According to DFT-PBE, trigonal NiCo2Ge6 (P-3m1) has a DOS within ~0.2 eV of EF of 0.359 states/eV per atom.
Experiment gives unstrained GaN (P63mc) a volume of 11.52 Å³/atom (diffraction). According to Stillinger-Weber (force field), zinc-blende GaN (F-43m) (biaxial ε∥ = +3%, (110) plane) has a volume per atom of 12 Å3/atom.